Calculated properties

Formula, Symmetry, System, Theory, Remark, Calculated band gap [eV], experiment
SnGeInSb₃Te₈, Pm, lattice parameters set to SnGeBiSb₃Te₈ values, DFT-PBE, -, 0.00, -
Pt2TlS3, P-3m1, -0.75% biaxial strain in the (0001) plane, HSE06@PBE, -, 1.75, -
Al₂B₃N₃P₂, Cm, -, DFT (r2SCAN), -, 1.10, -
Al₃PAsSb, P3m1, sheared by +2.25% between the [0001] and [112̄0] axes, DFT (r2SCAN), -, 0.74, -
rock-salt ScN, -, +2% equibiaxial strain in (001), hybrid DFT (HSE06), -, 0.89, unstrained ScN (Fm-3m): band gap 0.9 eV
LaGaO₃, P6₃/mmc, external pressure of 3 GPa, DFT-PBEsol, -, 2.77, LaGaO3 (Pnma) at ambient pressure: band gap 4.4 eV
CoNi2Si6, Immm, -, vdW-DF-cx, -, 0.00, -
BAl₃As₄, Pm, -, B3LYP, -, 1.80, -
ε-FeSi, P2₁3, "+2.4% [001] uniaxial strain, lateral dimensions fixed", GW (G0W0 from PBEsol), "doubtful: the step to a band edge, which was taken from another method's bands, may not hold here", 0.16, "unstrained FeSi (P213): band gap 0.04 eV (approximate, correlated semiconductor, low-temperature gap)"
thortveitite-type In₂Si₂O₇, -, -, B3LYP, -, 4.74, -
Ni₃Zn₃GaSb, Amm2, external pressure of 4 GPa, DFT (LDA), -, 0.00, -
AgO₄I, I4̄2m, "+2% (001) biaxial strain, out-of-plane dimension fixed", HSE06+D3(BJ), -, 1.88, "unstrained AgO4I (I41/a): optical gap 1.69 eV (powder, direct, UV-vis diffuse reflectance)"